Task: estimate the PBEsol+D3(BJ) result for CsAlC2S6 [R-3, No. 148].
Answer: formation energy per atom -0.46 eV atom⁻¹

Q: What does r²SCAN give for Ag2CaPbBr6 [R3, No. 146] (remark: without LO-TO splitting)?
A: The highest-frequency Γ mode without LO–TO splitting is 179 cm⁻¹.

Task: estimate the MACE-MPA-0 (machine-learned potential) result for ε-Cu3Sn [Pmmn].
Answer: lowest Γ-point phonon frequency excluding acoustic modes (imaginary reported as negative) 83.12 cm⁻¹

Q: What does HISS give for Ti4GaGeN2 [P-6m2, No. 187]?
A: The D(E) averaged from about 0.2 eV below to about 0.2 eV above EF is 0.355 states/eV per atom.

Experimentally, CuInTe2 (I-42d) has a = 6.196, c = 12.416 Å (powder XRD) and a density of 6.1 g/cm³ (chalcopyrite).
Q: What does HSE06 give for CuInTe2 [I-42d]?
A: The a is 6.250 Å, the cell parameter along the c axis is 12.53 Å, the volumetric mass density is 5.884 g/cm3, the average nearest-neighbor distance is 2.662 Å, the minimum first-shell coordination distance d_min of Cu is 2.612 Å and the distance from Cu to its farthest first-shell neighbor is 2.612 Å.

Q: What does GGA-PBEsol give for Ir3Ru [Pm-3m, No. 221]?
A: The D(E) averaged from about 0.2 eV below to about 0.2 eV above EF is 0.906 states/eV per atom, the free-carrier plasma energy averaged over all directions is 10.09 eV and the bulk resistivity × MFP, directional mean is 3.918 10⁻¹⁶ Ω m².

Q: What does HISS give for FeAl2 [Fmmm, No. 69]?
A: The volume is 15.6 Å³/atom.

Q: What does r2SCAN+D3(BJ) give for C4F12P2 [P-1, No. 2]?
A: The lowest Γ-point phonon frequency excluding acoustic modes (imaginary reported as negative) is 17.11 cm⁻¹.

Task: estimate the PET-OMAD-S (machine-learned potential) result for SrPtSi3 [I4mm, No. 107].
Answer: Hill-averaged shear modulus GH 48.36 GPa, polycrystalline Young's modulus (Hill) 124.8 GPa, elastic modulus C11 148.4 GPa, elastic modulus C12 66.06 GPa, elastic modulus C13 75.14 GPa and elastic modulus C33 166.7 GPa

Task: estimate the PBEsol+SOC result for FeB2O4 [C2/c, No. 15] (remark: not the ground state).
Answer: largest local spin magnetic moment μ_spin 3.601 μ_B and max. abs. orbital moment on a single atom 0.091 μ_B

Task: estimate the LDA result for TaNbSiC3 [P3m1, No. 156] (remark: doubtful: it includes the strain energy of another functional's geometry).
Answer: formation energy per atom 0.10 eV atom⁻¹

Q: What does r2SCAN+rVV10 give for Pb2SnBr6 [R-3m, No. 166] (at p = 1 GPa) (remark: without LO-TO splitting)?
A: The highest-frequency Γ mode without LO–TO splitting is 166 cm⁻¹.

Task: estimate the GGA-PBEsol result for Na2TiTeO6 [R-3, No. 148].
Answer: harmonic mean of the directional hole effective masses 2.387 mₑ, Hill-averaged shear modulus GH 79.01 GPa, polycrystalline Young's modulus (Hill) 201.8 GPa, elastic modulus C11 288.3 GPa and elastic modulus C12 89.30 GPa

In experiments on Sr4Ti3O10 (I4/mmm), the band gap is 3.39 eV (film, 49.3 nm, in the basal plane, ellipsometry and reflectivity).
Q: What does TASK give for Sr4Ti3O10 [I4/mmm] (+0.8% biaxial strain in the (110) plane)?
A: The calculated band gap is 2.66 eV.

Q: What does HSE06+D3(BJ) give for InAl2Te3 [C2/m, No. 12]?
A: The calculated minimum direct energy gap is 2.026 eV.

Q: What does MACE-MPA-0 (machine-learned potential) give for Nb2TiMo [Cmm2, No. 35]?
A: The B0 is 162 GPa.

Q: What does r²SCAN give for CsCl-type CoSi [Pm-3m] (+6.75% shear strain between [001] and [110])?
A: The average nearest-neighbor distance is 2.317 Å, the minimum first-shell coordination distance d_min of Co is 2.317 Å and the distance from Co to its farthest first-shell neighbor is 2.469 Å.

Experimentally, unstrained CdGeAs2 (I-42d) has a band gap of 0.57 eV.
Q: What does HSE06 give for chalcopyrite cadmium germanium diarsenide [I-42d, No. 122] (-3% [110] uniaxial strain)?
A: The calculated band gap is 0.57 eV.

Q: What does AM05 give for SrP [C2/m]?
A: The D(E) averaged from about 0.4 eV below to about 0.4 eV above EF is 0.638 states/eV per atom.

Q: What does r²SCAN give for V4GeSn3 [Amm2, No. 38]?
A: The volume is 19.4 Å³/atom.

Q: What does GGA-PBEsol give for Pb5SnS5Se [P3m1, No. 156] ((0001) plane strained biaxially by +1.2%)?
A: The lowest Γ-point phonon frequency excluding acoustic modes (imaginary reported as negative) is 28.21 cm⁻¹.

Q: What does HSEsol give for Pt4ZnCuAl2 [Cmmm, No. 65]?
A: The calculated band gap is 0.00 eV.

Task: estimate the r²SCAN result for YGaAl3N5 [Imm2, No. 44] (biaxially strained by +1.5% in the (100) plane, cell otherwise fixed).
Answer: lowest Γ-point phonon frequency excluding acoustic modes (imaginary reported as negative) 90.03 cm⁻¹, relative permittivity εr (electronic contribution, averaged over directions) 5.219 and direction-averaged n(0) 2.285

Q: What does GGA-PBEsol give for Li2SrSnSe4 [I-42m]?
A: The formation energy per atom is -1.14 eV atom⁻¹.